Calculated properties

Q: What does HSE06+D3(BJ) give for Mo3S5Te in Cm?
A: The calculated minimum vertical band gap is 1.456 eV and the harmonic average of the effective mass of holes over crystal directions is 0.705 m_0.

Q: What does DSH give for spinel Sc$_2$MgSe$_4$ in No. 227?
A: The calculated minimum vertical band gap is 2.563 eV.
In experiments on it, the band gap is 2.3 eV (powder, optical absorption).

Task: estimate the HSE result for Cs$_2$TlInBr$_4$ in No. 10.
Answer: calculated minimum vertical band gap 3.574 eV

Q: What does r²SCAN give for ordered AlP$_{0.2}$As$_{0.2}$Sb$_{0.6}$ in No. 44 (P = 3 GPa)?
A: The calculated minimum vertical band gap is 1.207 eV.

Q: What does HSE give for AgAlC$_4$N$_4$ in No. 215?
A: The calculated minimum vertical band gap is 5.590 eV.

Task: estimate the TASK result for ordered AlP$_{0.5}$As$_{0.5}$ in No. 115 (under biaxial strain of -1% in the (110) plane).
Answer: calculated minimum vertical band gap 2.277 eV

Task: estimate the LDA result for B$_4$PAsSb$_2$ in No. 121 (biaxially strained by +3% in the (001) plane, cell otherwise fixed).
Answer: calculated minimum vertical band gap 0.747 eV

Task: estimate the HSE result for Al$_6$SbAs$_5$ in No. 8 (fixed Ga$_6$SbAs$_5$ cell).
Answer: calculated minimum vertical band gap 0.775 eV

Task: estimate the HISS result for Sr4AsBiO in I4mm (on the lattice of Sr4PBiO).
Answer: calculated minimum vertical band gap 1.980 eV

Q: What does GGA-PBEsol give for CsScS2 in P63/mmc?
A: The calculated minimum vertical band gap is 2.464 eV.

Q: What does DD-r2SCANH give for SrAl$_4$O$_7$ in No. 15 (ε_[010] = -1%, uniaxial)?
A: The calculated minimum vertical band gap is 7.814 eV.
When SrAl4O7 (C2/c) is measured, the optical gap is 5.11 eV (powder, doped with 15% Dy3+, combustion synthesis, UV absorption).

Task: estimate the DD-r2SCANH+SOC result for PtS$_6$F$_2$ in No. 12.
Answer: calculated minimum vertical band gap 3.348 eV

Q: What does HSE give for ordered MgS$_{0.5}$Te$_{0.5}$ in No. 160 (+1.5% shear deformation between [1$\bar{1}$00] and [0001])?
A: The calculated minimum vertical band gap is 2.324 eV.

Task: estimate the HSE result for KAgTe in P-6m2.
Answer: calculated minimum vertical band gap 1.302 eV and harmonic average of the effective mass of holes over crystal directions 0.268 m_0

Task: estimate the r²SCAN result for C$_2$MgN$_2$S$_2$ in No. 14.
Answer: calculated minimum vertical band gap 3.989 eV

Q: What does PBEsol0 give for ordered Mg$_{0.5}$Cd$_{0.5}$O in No. 160 (P = 4 GPa)?
A: The calculated minimum vertical band gap is 2.818 eV.

Q: What does HSE give for AlBN$_2$ in No. 160 (ε_[0001] = -0.75%, uniaxial)?
A: The calculated minimum vertical band gap is 5.248 eV.

Task: estimate the LDA result for CsMg4PAs2 in P4/mmm (at 4.5 GPa).
Answer: calculated minimum vertical band gap 0.693 eV

Task: estimate the HISS result for ScHOSe in No. 11.
Answer: calculated minimum vertical band gap 3.390 eV

Q: What does GW (G0W0@HSE06) give for ScCa2BiO6 in R3 (+3.38% shear strain between [0001] and [11-20])?
A: The calculated minimum vertical band gap is 4.830 eV.

Task: estimate the AM05 result for ordered Fr$_3$SeI$_{0.5}$Br$_{0.5}$ in No. 187.
Answer: calculated minimum vertical band gap 1.521 eV

Task: estimate the HSE result for Al4As3Sb in Pmm2 (at 3 GPa).
Answer: calculated minimum vertical band gap 1.442 eV

Task: estimate the GGA-PBEsol result for Cu₂ZnGeS₂Se₂ in Fmm2 (remark: doubtful: the gap is so narrow that the bands may be crossed or inverted).
Answer: calculated minimum vertical band gap 0.042 eV
Experimentally, Cu2ZnGeS2Se2 (alloy, I-4) has a band gap of 1.69 eV (film, external quantum efficiency edge).

Q: What does GW (G0W0@HSE06) give for ZnGeO3 in R-3 (on the lattice of ZnSnO3)?
A: The calculated minimum vertical band gap is 3.374 eV.